First-principles data

MACE-MPA-0 (machine-learned potential) predicts that Y2Co6Al3B in P-6m2, #187 has a bulk modulus K of 120 GPa.

MACE-MPA-0 (machine-learned potential) predicts that GdTiO3 in P6_3/mmc, #194 has a bulk modulus K of 161 GPa.

LDA predicts that Mg4Sc5Ni in P4/mmm, #123 has a bulk modulus K of 60 GPa.

LDA gives KHF2 in C2/m (on the lattice of TlHF2) a bulk modulus K of 16 GPa. As measured, unstrained KHF2 (I4/mcm) has a bulk modulus of 25.1 GPa (powder).

rev-vdW-DF2 predicts that cobalt chloride (CoCl2) in P-3m1, #164 has a bulk modulus K of 27 GPa. Experiment gives CoCl2 (R-3m) a bulk modulus of 22.9 GPa.

PET-OMAD-S (machine-learned potential) gives HgTlAsSe in R3m, #160 a bulk modulus K of 48 GPa.

PET-OMat-S (machine-learned potential) gives NbPt3 in Pm-3m, #221 (with the lattice vectors of NbIr3) a bulk modulus K of 304 GPa.

r²SCAN gives Sr2PI in R-3m, #166 (with the lattice vectors of Sr2AsI) a bulk modulus K of 26 GPa.

PBEsol gives Ti2CSb in P6_3/mmc, #194 a bulk modulus K of 152 GPa.

r²SCAN predicts that Sb4N6O in Pnnm has a bulk modulus K of 65 GPa.

SevenNet-l3i5 (machine-learned potential) predicts that AgCo4Ni3 in C2/m, #12 has a bulk modulus K of 193 GPa.

PET-OMat-S (machine-learned potential) predicts that Mn3Pd3Pt2Ni2 in P4mm, #99 has a bulk modulus K of 156 GPa.

HSE06 predicts that Sr2In6Ga in P-3m1, #164 (with the lattice vectors of Sr2In6Sn) has a bulk modulus K of 31 GPa.

PBEsol predicts that Ca2Ni3 in P-3m1, #164 has a bulk modulus K of 43 GPa.

PET-OMat-S (machine-learned potential) predicts that Mg2Cu2Si3 in C2/m, #12 has a bulk modulus K of 81 GPa.

r²SCAN predicts that Heusler ZrPd2In has a bulk modulus K of 153 GPa.